V3TiC2P2(11-20) surface in #156 (slab thickness = 7.6 Å) was studied in LDA, where its theoretical bandgap energy equals 0.00 eV.
Experimentally, undoped CuSrSF (P4/nmm) has a band gap of 3.1 eV. A Se-on-F substitution in CuSrSF in #129 (1/8 substitution) was studied in HSE06, where its theoretical largest energy gap near the Fermi level equals 2.386 eV and its theoretical E_gap (HOMO-LUMO) equals 0.000 eV.
A Br-on-S substitution in ZnPb3STe3 in #38 (1/4 substitution) was studied in PBEsol, where its theoretical largest energy gap near the Fermi level equals 0.697 eV and its theoretical E_gap (HOMO-LUMO) equals 0.000 eV.
CaThBr6 in Pmma was studied in PET-OMat-S+D3(BJ) (machine-learned potential), where its average volume per atom equals 28.8 Å^3/atom.
An Ag-on-Si substitution in B20 CoSi (1/16 substitution) was studied in GAM (remark: doubtful), where its ΔE_sub equals 5.40 eV.
Within EAM (force field), FeNi5 in Pmmm (remark: without LO-TO splitting) is found to have a top zone-centre optical mode of 411 1/cm.
Within r²SCAN, the (11-20) surface of BaSrPtZn in R3m (4.4 Å film) is found to have a surface energy of 0.51 J/m^2.
Within r²SCAN+D3(BJ)-ATM, a neutral Ti-on-Sc antisite (next to 4 Ti and 8 Zr) in Sc2HfZr4Ti in P4/mmm (32-atom cell) is found to have an average DOS within approximately ±0.4 eV of the Fermi level of 1.389 states/eV per atom.
A neutral vacant As site (site 3 of 4) in AlIn5As6 in #146 (48-atom host supercell, chemical potentials taken from the elemental phases) was studied in r²SCAN (remark: doubtful), where its ΔE_f equals 2.70 eV.
The (010) surface of Pb4SnSSe4 in C2/m (4.3 Å film) was studied in revTPSS, where its electron affinity χ equals 3.13 eV.
The (11-20) surface of NiPtBi2 in P-3m1 (8.5 Å film) was studied in N12, where its workfunction equals 3.96 eV.
A neutral vacant Co site (site 3 of 4) in GaCo8Mn4Si3 in #166 (48-atom host supercell, chemical potentials taken from the elemental phases) was studied in BEEF-vdW (remark: doubtful: it includes the strain energy of another functional's geometry), where its ΔE_f equals 0.73 eV.
Within revM11, As substituting for O (site 2 of 7) in Mg2V2O7 in P-1 (7.14% As) is found to have a theoretical E_gap (HOMO-LUMO) of 7.267 eV, a total spin moment m_s of the cell of 1 Bohr magnetons and a max. atomic spin moment m_s of 0.931 Bohr magnetons.
Within r²SCAN, the (11-20) surface of MgHgTe2 in P3m1 (4.6 Å film) is found to have an ionisation energy of 5.84 eV.
Within PBEsol, the neutral He interstitial in KHO in #14 (24-atom host supercell, chemical potentials taken from the elemental phases) is found to have a ΔE_f of 0.51 eV.
Within HSE06, a neutral vacant Ti site in Nb3Ta2TiC3 in #146 (36-atom simulation cell) is found to have an average DOS within approximately ±0.4 eV of the Fermi level of 0.403 states/eV per atom.
Within evGW0@r²SCAN, ordered In0.2Al0.6Ga0.2Sb in #8 is found to have a theoretical bandgap energy of 1.40 eV.
V3NbO8 in #6 was studied in HSE06, where its average DOS within approximately ±0.4 eV of the Fermi level equals 0.039 states/eV per atom, its spin polarization ratio near the Fermi energy equals 98.90 % and its max. atomic spin moment m_s equals 1.405 Bohr magnetons.
Within HSE06, the (11-20) surface of LaIrAs2 in R-3m (10.2 Å film) is found to have a theoretical bandgap energy of 0.00 eV.
MgCa5S6 in #12 was studied in r²SCAN, where its ΔE_f equals -2.30 eV atom⁻¹.
Within HSE06, ordered Mg0.25Cd0.5Zn0.25O in #1 is found to have a theoretical largest energy gap near the Fermi level of 1.892 eV and a theoretical E_gap (HOMO-LUMO) of 1.892 eV.
Within PBEsol, a (100) film of Ta4Rh5 (about 8 Å thick ({110} on the underlying cubic axes)) is found to have an average DOS within approximately ±0.2 eV of the Fermi level of 0.862 states/eV per atom.
The neutral B interstitial in AlAu2Y3 in #123 (24-atom host supercell, chemical potentials taken from the elemental phases) was studied in WC (remark: doubtful: it includes the strain energy of another functional's geometry), where its ΔE_f equals 0.62 eV.
Within MACE-MPA-0 (machine-learned potential), Rh3Si(101) surface in #140 (slab thickness = 8.6 Å) is found to have a surface energy of 1.98 J/m^2.